Calculated properties

orthorhombic Cd2SnO4, vanadium on the tin site, 1 out of 4 | HSE06 | ΔE_sub: -2.36 eV
monoclinic Ti2Mo6CN3 (space group C2, monoclinic), phosphorus on the nitrogen site (next to 6 Mo), 1 out of 9 | LDA (remark: doubtful: it includes the strain energy of another functional's geometry) | ΔE_sub: 3.50 eV
CsSiP2O7F (space group P21), Sn substituting for P (site 2 of 2), 1 in 8 | LDA | total spin moment ms of the cell: 0.979 Bohr magnetons | maximum spin magnetic moment on a single atom: 0.600 Bohr magnetons
tetragonal Mn3N2 (space group I4/mmm, tetragonal) | PBEsol (remark: not the ground state) | density of states within about 0.4 eV of the Fermi energy: 0.749 states/eV per atom | spin polarization near the Fermi level: -17.89 % | maximum spin magnetic moment on a single atom: 2.447 Bohr magnetons; vs measured: ordered moment 3.4 μB (for Mn, 11 K, neutron powder diffraction)
orthorhombic ZrTi2WN2(010) surface (space group Amm2, orthorhombic), 3.5 Å thick layer | LDA (remark: doubtful: it includes the strain energy of another functional's geometry) | E_surf: 2.68 J/m^2
orthorhombic Pd4Au5 (space group Immm, orthorhombic) | PET-OMat-S (machine-learned potential) | heat of formation: -0.10 eV per atom
Bi4S5Se (space group C2/m), (010) surface, 4.0 Å film | SCAN | E_vac − E_CBM: 4.23 eV
monoclinic BaSF (space group C2/m, monoclinic) | PBEsol | calculated band gap: 2.35 eV; vs measured: band gap 2.7 eV (optical reflectance)
tetragonal NbNi2Al3(110) surface (space group P4/mmm, tetragonal), 8.1 Å thick layer | PBEsol | density of states within about 0.2 eV of the Fermi energy: 0.638 states/eV per atom
monoclinic MgTiTa2O8 (space group C2, monoclinic), neutral tantalum vacancy (8-fold site), relative to the pure elements, supercell of 48 atoms | r2SCAN+D3(BJ) (remark: doubtful) | defect formation energy: 17.35 eV
monoclinic Ti3TaC (space group C2/m, monoclinic), phosphorus on the carbon site, 1 out of 6 | r2SCAN | ΔE_sub: 0.54 eV
tetragonal YbCuAs2 (space group P4/nmm, tetragonal) | PBEsol | density of states within about 0.4 eV of the Fermi energy: 2.110 states/eV per atom
monoclinic Ti4Mo2Si5 (space group C2/c, monoclinic), germanium on the silicon site (next to 4 Mo, 3 Si and 3 Ti), 1 out of 20 | PBEsol | density of states within about 0.4 eV of the Fermi energy: 0.511 states/eV per atom
Si2GeSn (space group I212121) | PBEsol | calculated largest spacing between adjacent energy levels near the Fermi level: 0.217 eV | calculated occupied-unoccupied gap: 0.217 eV
monoclinic NbSn2TeS3Se2 (space group Cm, monoclinic) | rev-vdW-DF2 | density of states within about 0.4 eV of the Fermi energy: 0.282 states/eV per atom
VWAsP (space group Pmn21), (100) surface, 9.8 Å film | SG4 (remark: doubtful: it includes the strain energy of another functional's geometry) | E_surf: 2.24 J/m^2
rhombohedral Sr2PdZn(11-20) surface (space group R3m, rhombohedral), 6.6 Å thick layer | HSE06 (remark: doubtful: it includes the strain energy of another functional's geometry) | E_surf: 0.60 J/m^2
triclinic KAuHgS2 (space group P-1, triclinic), neutral argon in an interstitial position, relative to the pure elements, supercell of 30 atoms | PBEsol | defect formation energy: 1.36 eV
trigonal Zr3IrRhNiAl3 (space group P3, trigonal), neutral antisite zirconium on the aluminum sublattice, relative to the pure elements, supercell of 27 atoms | HSE06 (remark: doubtful: it includes the strain energy of another functional's geometry) | defect formation energy: 1.59 eV
orthorhombic Sr8MgIn2(001) surface (space group Immm, orthorhombic), 16.1 Å thick layer | r2SCAN | density of states within about 0.2 eV of the Fermi energy: 0.606 states/eV per atom
FeCo3Si4 (space group R3), Ga substituting for Si (next to 6 Co, 1 Fe and 6 Si), 1 in 16 | r2SCAN | density of states within about 0.4 eV of the Fermi energy: 0.371 states/eV per atom | spin polarization near the Fermi level: -16.16 % | total spin moment ms of the cell: 8.893 Bohr magnetons | maximum spin magnetic moment on a single atom: 0.953 Bohr magnetons
tetragonal W2Rh9Zn (space group P4/mmm, tetragonal) | PBEsol | density of states within about 0.4 eV of the Fermi energy: 0.765 states/eV per atom | Voigt–Reuss–Hill shear modulus: 149.9 GPa | Young's modulus E in the Hill approximation: 381.6 GPa | elastic stiffness c11: 442.0 GPa | elastic stiffness c12: 202.3 GPa | elastic stiffness c13: 207.9 GPa
tetragonal CdSnAs2 (space group P-4m2, tetragonal), neutral antisite cadmium on the arsenic sublattice, 32 atoms/cell | r2SCAN | mean radial displacement of the defect's first coordination shell (positive outward): 0.198 Å | largest host-atom relaxation distance: 0.334 Å
Sr3Au2In7 (space group C2/m), Ga substituting for In (7-fold site), 1 in 21 | WC | density of states within about 0.4 eV of the Fermi energy: 0.412 states/eV per atom
monoclinic IrAsTe(001) surface (space group P21/c, monoclinic), 15.5 Å thick layer | r2SCAN | average nearest-neighbour interatomic distance: 2.487 Å | slab thickness between the outermost nuclei: 13.65 Å | minimum interatomic distance: 2.360 Å
La2MnZnN (space group P4/mmm) | PBEsol | density of states within about 0.4 eV of the Fermi energy: 0.712 states/eV per atom | maximum spin magnetic moment on a single atom: 2.257 Bohr magnetons
cubic TiNb3(110) surface (space group Fm-3m, cubic), 4.6 Å thick layer | PBEsol | WF: 4.50 eV
rhombohedral SrMg2Ag2Sn2 (space group R-3m, rhombohedral), neutral antisite strontium on the magnesium sublattice, 28 atoms/cell | HISS | density of states within about 0.4 eV of the Fermi energy: 0.201 states/eV per atom
tetragonal LiMnSb (space group P4/nmm, tetragonal), selenium on the antimony site, 1 out of 8 | SevenNet-l3i5 (machine-learned potential) | ΔE_sub: -1.38 eV
hexagonal Y3CBi(10-10) surface (space group P63/mmc, hexagonal), 5.8 Å thick layer | PBEsol | WF: 3.52 eV
hexagonal CrCo7 (space group P-6m2, hexagonal), neutral cobalt vacancy (site 2 of 3), 24-atom supercell, Co-rich conditions | PBEsol (remark: doubtful) | defect formation energy: 2.17 eV
monoclinic W2Mo3S4Se6 (space group Cm, monoclinic), neutral antisite sulfur on the selenium sublattice (site 6 of 6), relative to the pure elements, supercell of 30 atoms | rMS-RPBEl (remark: doubtful: it includes the strain energy of another functional's geometry) | defect formation energy: -0.34 eV